SevenNet-0 (machine-learned potential) predicts that tin monoxide (No. 36) (remark: doubtful: it includes the strain energy of another functional's geometry) has an E_form of -1.2 eV atom⁻¹. Experimentally, SnO (P4/nmm) has a formation enthalpy of -285.8 kJ/mol, or -1.481 eV/atom (298 K, Barin thermochemical tables). GGA-PBEsol gives AlInGa2O6 (No. 146) (on the lattice of ScInGa2O6) a mean nearest-neighbour (NN) spacing of 1.980 angstrom and a ⟨d⟩ from the Al site to its 6 NNs of 1.971 angstrom. r²SCAN gives CoAuSn8 (C222) a N(E) within ~0.2 eV of E_F of 0.352 states/eV per atom. GGA-PBE gives ZnTaO3 (Pm-3m) (remark: without LO-TO splitting) a top zone-centre optical mode of 520 cm^-1. GFN1-xTB (tight binding) predicts that ZB indium arsenide (-3% biaxial strain in the (001) plane, other dimensions held) (remark: without LO-TO splitting) has a top zone-centre optical mode of 258 cm^-1. In experiments on unstrained InAs (F-43m), the highest zone-centre phonon is 217 cm⁻¹ (at room temperature, by Raman scattering). GGA-PBEsol gives zincblende gallium nitride a VRH shear modulus G of 106.9 GPa, a Young's modulus E in the Hill approximation of 269.7 GPa, an elastic constant C11 of 271.1 GPa, an elastic constant C12 of 146.9 GPa and an elastic constant C44 of 153.8 GPa. Experiment gives GaN (F-43m) a C11 of 285 GPa (4.7 K, picosecond acoustics). Experiment gives GaN (F-43m) a Young's modulus of 293 GPa (film, Berkovich nanoindentation), a C12 of 149 GPa (film, 515 nm, 295 K, surface Brillouin scattering) and a C44 of 157.7 GPa (film, 515 nm, 295 K, surface Brillouin scattering). Experiment gives GaN (P63mc) a shear modulus of 118 GPa. DFT-LDA predicts that In3GaSe2S2 (No. 156) has a theoretical electronic band gap of 0.4 eV. RPBE predicts that NaCl-type sodium iodide has a theoretical electronic band gap of 3.7 eV. Experimentally, it has a band gap of 5.8 eV. r²SCAN predicts that SnGePb4 (No. 156) has a N(E) within ~0.2 eV of E_F of 0.200 states/eV per atom. SevenNet-l3i5 (machine-learned potential) predicts that Ba2TiPbO6 (No. 38) (+2.4% biaxial strain in the (100) plane) has a strain energy per atom of 6.763 meV per atom and an average in-plane stress (σ_xx + σ_yy)/2 (tensile > 0) of 2.788 GPa. GGA-PBEsol gives a 2D sheet of In5GaTe2Se4 (+1.5% biaxial strain in its plane) an orientationally averaged effective hole mass (harmonic average) of 0.253 m_e, a strain energy per atom of 2.611 meV per atom and a mean normal membrane stress (tension positive) of 0.954 N/m. GGA-PBEsol predicts that rock-salt YSb (Fm-3m) has a cell volume per atom of 29 Å^3/atom. When YSb (Fm-3m) is measured, the volume is 29.28 Å³/atom (diffraction). r²SCAN+D4 predicts that In2GaAsSb2 (No. 156) has an E_form of -0.2 eV atom⁻¹. MS2 gives GeSi2 (No. 12) (+3% biaxial strain in the (001) plane) a theoretical smallest valence-to-conduction band gap at the same k-point of 1.361 eV. GGA-PBEsol predicts that Ga5Al3P4As4 (No. 160) (+1% biaxial strain in the (10-10) plane) has a cell volume per atom of 22 Å^3/atom. PET-OMat-S (machine-learned potential) gives Fe5Mn3Pt2 (No. 166) (remark: without LO-TO splitting) a top zone-centre optical mode of 267 cm^-1.